First-principles data

When KBaBi (space group F-43m) is calculated with PBEsol, the G_VRH is 8.80 GPa, the Hill-averaged Young's modulus is 22.86 GPa, the stiffness matrix element C11 is 33.46 GPa, the stiffness matrix element C12 is 11.76 GPa and the stiffness matrix element C44 is 7.64 GPa.
When 1T-hafnium disulfide (pressure: 8 GPa) is calculated with r²SCAN+rVV10, the atomic volume is 19.4 Å³/atom.
When ordered In0.5Ga0.5As0.75Sb0.25 (space group P3m1) is calculated with PBEsol, the lowest ω_opt(Γ) (< 0 if imaginary) is 27.55 cm-1.
We ran PET-OMat-S (machine-learned potential) on La2PtTe (space group R-3m) and found that its enthalpy of formation is -1.36 eV atom⁻¹.
When K2NiF4-type dicalcium silicate ([110] axis strained uniaxially by +0.8%) is calculated with rigid-ion Morse (force field), the atomic volume is 11.0 Å³/atom. In the lab, unstrained Ca2SiO4 (P21/c) shows a volume of 12.32 Å³/atom (diffraction).
When CsKYInCl6 (space group R3) is calculated with optB88-vdW, the calculated minimum direct band gap is 3.393 eV.
When WAlO4 (space group C2/m) is calculated with HISS, the atomic volume is 9.7 Å³/atom. Experimentally, it has a volume of 9.78 Å³/atom (diffraction).
When Ni2In (space group Fd-3m) is calculated with r2SCAN, the atomic volume is 13.6 Å³/atom. Measurements on Ni2In (P63/mmc) find a volume of 13.56 Å³/atom (diffraction).
We ran HSE06+BSE on Ca3V2O8 (space group C2/m) and found that its binding energy Eb of the lowest-energy direct exciton is 1.813 eV, its excitation energy of the lowest-lying bright excitonic state is 4.001 eV and its refractive index at 589 nm including excitonic effects is 2.027. As measured, Ca3V2O8 (R3c) has a refractive index of 1.89 (single crystal, about 2% Nd).
When CsGeSb (space group P3m1) is calculated with SCAN, the atomic volume is 35.9 Å³/atom.
When ordered Cd0.5Zn0.5PbAs2 (space group I-4) is calculated with PET-OMAD-S (machine-learned potential), the G_VRH is 20.46 GPa, the Hill-averaged Young's modulus is 53.74 GPa, the stiffness matrix element C11 is 65.44 GPa, the stiffness matrix element C12 is 38.47 GPa, the stiffness matrix element C13 is 39.25 GPa and the stiffness matrix element C33 is 67.07 GPa.
When PdSe2 (space group Pbca) (+2% uniaxial strain along [100], other dimensions held) is calculated with PBEsol, the total energy per atom referenced to zero strain is 2.599 meV/atom and the uniaxial normal stress (compression negative) is 2.145 GPa.
When BeCdGe2As4 (space group I-4) is calculated with PBEsol (remark: doubtful), the electron effective mass is 0.19 m_0.
When CdLa3O (space group Pm-3m) is calculated with r2SCAN, the mass per unit volume is 6.890 g/cm3, the average nearest-neighbor distance is 2.752 Å, the a is 5.084 Å and the average distance from the Cd site to its 12 nearest neighbors is 3.595 Å.
When Ga2ZnGeO6 (space group R3) is calculated with r²SCAN+D3(BJ)-ATM, the electron effective mass is 0.25 m_0.
We ran AM05 on IrNiSi4 (space group P4/mmm) and found that its atomic volume is 14.0 Å³/atom.
We ran r2SCAN on ordered In0.25Ga0.5Al0.25Sb (space group Amm2) (-2% biaxial strain parallel to (100)) and found that its a is 4.478 Å, its length of lattice vector b is 8.658 Å, its length of lattice vector c is 12.26 Å, its mass per unit volume is 5.367 g/cm3, its average nearest-neighbor distance is 2.652 Å and its shortest Al–neighbor distance in the first coordination shell is 2.649 Å.
When K2NaLuF6 (space group I4/m) is calculated with HSE06, the atomic volume is 16.5 Å³/atom.
When La2ZnCu3 (space group Pmm2) is calculated with r2SCAN, the mass per unit volume is 6.970 g/cm3, the average nearest-neighbor distance is 2.712 Å, the a is 3.862 Å, the length of lattice vector b is 4.374 Å, the length of lattice vector c is 7.529 Å and the average distance from the Zn site to its 3 nearest neighbors is 2.520 Å.
When Nb2PtAl3 (space group Cmmm) is calculated with HSE06, the atomic volume is 15.8 Å³/atom.
We ran LDA on L12 Pt3In and found that its D(E) averaged from about 0.2 eV below to about 0.2 eV above EF is 0.741 states/eV per atom and its average vF is 4.038 10⁵ m/s.
We ran rVV10 on HfSn2Te6 (space group P-3m1) (+2% biaxial strain parallel to (0001)) and found that its lowest ω_opt(Γ) (< 0 if imaginary) is 12.97 cm-1.
When NbW3Ti2C3 (space group P3m1) is calculated with PBEsol, the bulk modulus B0 is 259 GPa.
When ordered RbMgP0.5Sb0.5 (space group P4mm) is calculated with BLYP (remark: doubtful), the orientationally averaged effective hole mass (harmonic average) is 0.587 m_0.
We ran GW (G₀W₀@r²SCAN) on SrTiF5 (space group C2/c) (pressure: 6 GPa) and found that its calculated bandgap is 3.80 eV.
We ran HSE06 on ordered Cs0.25Rb0.5K0.25H (space group P4/mmm) (-3% biaxial strain parallel to (001)) and found that its calculated minimum direct band gap is 3.156 eV, its total energy per atom referenced to zero strain is 4.968 meV/atom and its average in-plane stress (tensile positive) is -1.021 GPa.
We ran r2SCAN on PdRuF6 (space group R-3) (+1% biaxial strain in the (0001) plane, other dimensions held) (remark: without LO-TO splitting) and found that its maximum zone-center phonon frequency (no LO-TO splitting) is 577 cm-1.
We ran r²SCAN+rVV10 on Rb2HfCl4Br2 (space group I4/mmm) and found that its atomic volume is 29.7 Å³/atom.
When InGa3P3Bi (space group R3m) is calculated with PET-OMAD-S (machine-learned potential), the bulk modulus B0 is 61 GPa.
We ran r2SCAN on ScSn2 (space group Cmcm) and found that its mass per unit volume is 6.624 g/cm3, its average nearest-neighbor distance is 2.993 Å, its a is 4.239 Å, its length of lattice vector b is 15.79 Å, its length of lattice vector c is 4.231 Å and its average distance from the Sn site to its 8 nearest neighbors is 3.092 Å.
We ran PBEsol on SrZrO2S (space group P4mm) (remark: without LO-TO splitting) and found that its maximum zone-center phonon frequency (no LO-TO splitting) is 503 cm-1.
We ran PBEsol on Na2ScInBr6 (space group R3) and found that its atomic volume is 30.9 Å³/atom.